DFT results

When K2AlH5 (P4/mmm, no. 123) is calculated with WC, the theoretical band-gap energy is 2.27 eV.

When SiTe2 (I-42d, no. 122) (+1.6% [001] uniaxial strain) is calculated with HSE06, the theoretical band-gap energy is 1.76 eV.

Experimentally, In2O3 (Ia-3) has an optical gap of 3.75 eV (direct, undoped). We ran HSE06 on bixbyite In2O3 (ε_biax = +3% in the (111) plane) and found that its theoretical band-gap energy is 2.37 eV.

When Na2PdH6 (Fm-3m, no. 225) (+1% [001] uniaxial strain) is calculated with r2SCAN, the theoretical band-gap energy is 3.21 eV.

When La2PtAg (P4/mmm, no. 123) (constrained to the Y2PtAg lattice) is calculated with HISS, the theoretical band-gap energy is 0.00 eV.

We ran HSE06 on ScGa2 (Cmcm, no. 63) and found that its theoretical band-gap energy is 0.00 eV.

We ran WC on Cu3Ga3SiSe8 (P-4, no. 81) and found that its theoretical band-gap energy is 0.74 eV.

When half-Heusler ZrNiGe (F-43m, no. 216) (+3% (001) biaxial strain, out-of-plane dimension fixed) is calculated with GW (G0W0@HSE06), the theoretical band-gap energy is 1.21 eV.

We ran HSE06 on Pb4SeTe3 (Cmmm) and found that its theoretical band-gap energy is 0.86 eV.

We ran HSE06 on Ti3ZnAl3Si2 (P-62m, no. 189) (constrained to the Sc3ZnAl3Si2 lattice) and found that its theoretical band-gap energy is 0.00 eV.

When TaAu (P4/nmm, no. 129) is calculated with MS-PBEl, the theoretical band-gap energy is 0.00 eV.

When TiNbCoAl5 (P4/mmm, no. 123) is calculated with BEEF-vdW, the theoretical band-gap energy is 0.00 eV.

When CsKAs2O4 (C2, no. 5) is calculated with HSE06, the theoretical band-gap energy is 3.90 eV.

When rhombohedral KNbO3 (R3m, no. 160) (ε_biax = +1% in the (10-10) plane) is calculated with RS-DDH, the theoretical band-gap energy is 3.82 eV.

When MgCuP (P4/nmm, no. 129) is calculated with HSE06, the theoretical band-gap energy is 0.67 eV.

We ran PBEsol on KLiNb2O6 (R3m, no. 160) and found that its theoretical band-gap energy is 2.48 eV.

As measured, In0.5Al0.5P (zincblende random alloy, F-43m) has a smallest direct gap of 2.6 eV (film, low-temperature optical absorption). When InAlP2 (P-4m2, no. 115) (ε_biax = +0.5% in the (110) plane) is calculated with PBEsol, the theoretical band-gap energy is 1.44 eV.

When HP1-SiS2 is calculated with LDA, the theoretical band-gap energy is 2.61 eV.

We ran HSE06 on Ba3Bi2 (P-3m1) and found that its theoretical band-gap energy is 0.65 eV.

When Pb2Cd2S3Se (R-3m, no. 166) is calculated with LDA, the theoretical band-gap energy is 0.30 eV.

When Mo7Au (P4/mmm, no. 123) is calculated with HSE06, the theoretical band-gap energy is 0.00 eV.

We ran r2SCAN+rVV10 on LuLaN2 (R-3m, no. 166) and found that its theoretical band-gap energy is 0.34 eV.

When GaB3N2As2 (Imm2, no. 44) (constrained to the GaB3N2P2 lattice) is calculated with HSE06+D3(BJ), the theoretical band-gap energy is 0.91 eV.

We ran r2SCAN on MgGeP2O8 (C2/m, no. 12) and found that its theoretical band-gap energy is 4.31 eV.